InGaScAlO₆ [No. 8] by r²SCAN (remark: doubtful) → mh* (harmonic average over directions) 2.995 mₑ
wurtzite CdTe [No. 186] by PBE → arithmetic mean of the Voigt and Reuss shear moduli 13.69 GPa, polycrystalline Young's modulus (Hill) 36.55 GPa, c11 56.15 GPa, c12 29.69 GPa, c13 23.60 GPa [observed: CdTe (F-43m): shear modulus = 14.2 GPa, Young's modulus = 36.5 GPa]
Li₄PH [No. 88] by PBE+D3 → electron effective mass m* 0.33 mₑ
Ca₃SnS [No. 221], same cell size and shape as Ca₃GeS by PBE → average nearest-neighbor distance ⟨dNN⟩ 2.848 Å, average Sn-site bond length (12 nearest neighbors) 3.720 Å
Al₂Cu [No. 164], +1% strain applied along the [11̄00] axis by EAM (force field) (remark: doubtful: it relaxed to a cell whose proportions differ from the given one's by over 8%) → lowest ω_opt(Γ) (< 0 if imaginary) 138.7 cm⁻¹
La₂In₂N₃F₃ [No. 6] by r²SCAN → volume 16.2 Å^3/atom
ZrGeH₂ [No. 25] by PBE → N(E) within ~0.4 eV of EF 0.379 states/eV per atom
ScTaO₄ [No. 115] by GW (G₀W₀@PBE) → calculated minimum direct band gap 4.088 eV
RuRh₃ [No. 194] by RPBE → N(E) within ~0.2 eV of EF 1.481 states/eV per atom
LiBiO₃ [No. 148] by PBEsol (remark: without LO-TO splitting) → highest optical phonon frequency at Γ 542 cm⁻¹
ordered GaP₀.₅As₀.₅ [No. 5] by PET-MAD-S 1.6 (machine-learned potential) → lowest ω_opt(Γ) (< 0 if imaginary) 79.65 cm⁻¹
chalcopyrite MgSiP₂ by PBEsol → volume 20.7 Å^3/atom [observed: volume = 20.65 Å³/atom (diffraction)]
MoSTe, sheet, -1.5% biaxial strain in its plane by LDA (remark: without LO-TO splitting) → highest optical phonon frequency at Γ 428 cm⁻¹
ordered Mg₀.₇₅Cd₀.₂₅ [No. 221], same cell size and shape as Mg₃Tm by r2SCAN+rVV10 → calculated energy band gap 0.00 eV
ordered Mg₀.₅Cd₀.₅GeP₂ [No. 82], +2.4% isotropic strain within the (001) plane by PET-OMat-S (machine-learned potential) → volume 23.2 Å^3/atom
ordered CaHf₀.₅Zr₀.₅S₃ [No. 146], at a pressure of 8 GPa by PET-OMAD-S (machine-learned potential) → volume 20.9 Å^3/atom
3R-MoS₂ by LDA → volume 16.8 Å^3/atom [observed: volume = 17.68 Å³/atom (diffraction)]
SbB2As3 [Cmc21], at 16 GPa by PBE → calculated energy band gap 0.00 eV
ordered Hg₀.₅Zn₀.₅Se₀.₅Te₀.₅ [No. 25] by PBE+D3(BJ) (remark: without LO-TO splitting) → highest optical phonon frequency at Γ 205 cm⁻¹
InGaO₃ [No. 161], +3% isotropic strain within the (0001) plane by MACE-MPA-0 (machine-learned potential) → elastic strain energy 21.84 meV atom⁻¹, average of the two in-plane principal stresses (tension taken as positive) 9.879 GPa
NbF₅ [No. 87], same cell size and shape as BiF₅ by GW (G₀W₀@PBEsol) → calculated energy band gap 8.28 eV
Zn4SeTe3 [Pm] by Stillinger-Weber (force field) → lowest ω_opt(Γ) (< 0 if imaginary) 65.51 cm⁻¹
CuGaS₂ [No. 156], -1% isotropic strain within the (0001) plane by PBE+D3 (remark: doubtful) → N(E) within ~0.2 eV of EF 0.107 states/eV per atom
ordered Si₀.₅Ge₀.₅ [No. 166] by GFN1-xTB (tight binding) → compression modulus 77 GPa
Rb₃NbO₈ [No. 121] by MACE-MPA-0 (machine-learned potential) → volume 17.7 Å^3/atom
TiMo2NbS8 [P3m1], -1% uniaxial strain along [1-100] by r2SCAN+rVV10 → N(E) within ~0.4 eV of EF 0.273 states/eV per atom
ordered AlTe₀.₂₅Se₀.₅S₀.₂₅ [No. 156], same cell size and shape as Ga₄TeSe₂S by PBEsol+D3(BJ) → electron effective mass m* 0.41 mₑ
Hf₂PdH₂ [No. 139], +3% isotropic strain within the (001) plane by LDA → calculated energy band gap 0.00 eV
ordered Mg₀.₂₅Zn₀.₇₅O [No. 8] by PBE → volume 12.3 Å^3/atom
In₂Ga₃ScN₆ [No. 156], same cell size and shape as In₂Ga₃AlN₆ by PBEsol → mh* (harmonic average over directions) 0.544 mₑ
ordered W₀.₅Mo₀.₅ [No. 65], (010)-plane biaxial strain: +1.5%, cell clamped out of plane by PET-OMAD-S (machine-learned potential) → lowest ω_opt(Γ) (< 0 if imaginary) 138.3 cm⁻¹
ScBiRu₂O₆ [No. 146] by MACE-MPA-0 (machine-learned potential) → volume 12.3 Å^3/atom